RbSb (P21/c): theory against experiment

Volume
- calculated, r²SCAN+rVV10: 41.38 Å³/atom
- calculated, PBEsol: 41.19 Å³/atom
- calculated, r2SCAN: 42.8 Å³/atom
- calculated, SevenNet-0 (machine-learned potential): 44.36 Å³/atom
- measured: 41.24 Å³/atom (293 K, diffraction)